DFT results

manganese cobalt boride (Mn$_3$Co$_{20}$B$_6$) [Fm-3m] / r2SCAN meta-GGA / magnetic moment: 1.30 μB per atom; vs experimental value: Mn3Co20B6 (alloy, Fm-3m): saturation moment per atom = 0.6931 μB (6 K, SQUID magnetometry)
K$_2$Cu$_2$GeS$_4$ [C222] / r2SCAN+rVV10 / formation energy: -0.75 eV per atom
Ti-V-Al compound TiV$_2$Al [P4$_2$/mmc] / DFT (PBE) / formation energy: -0.12 eV per atom
RbTaTe3 [P63/mmc] / r2SCAN+rVV10, harmonic / lowest optical phonon at Γ (negative if imaginary) by r2SCAN: -56 cm⁻¹ / highest phonon at Γ without the LO shift by r2SCAN: 186 cm⁻¹ / lowest phonon among the waves that double the cell (negative if imaginary) by r2SCAN: -53 cm⁻¹ / most imaginary phonon (negative, or 0 if there is none) by r2SCAN: -56 cm⁻¹ / top of the phonon spectrum by r2SCAN: 186 cm⁻¹
sodium beryllium antimonide (NaBeSb) [P6$_3$/mmc] / r2SCAN meta-GGA / density: 3.68 g/cm³ / energy above competing phases: 3 meV/atom / cohesive energy: 2.78 eV/atom; vs experimental value: density = 3.71 g/cm³ (Ni2In type, directly measured density)
V-Fe-Co-Be compound VFeCoBe [F-43m] / r2SCAN meta-GGA / density: 7.23 g/cm³ / energy above competing phases: 41 meV/atom / cohesive energy: 4.65 eV/atom
radium strontium iodide (RaSr$_2$I$_6$) [P31m] / r2SCAN+rVV10 / formation energy: -1.96 eV per atom
lanthanum gold arsenide (LaAuAs) [P6$_3$/mmc] / r2SCAN meta-GGA / theoretical band gap: 0.00 eV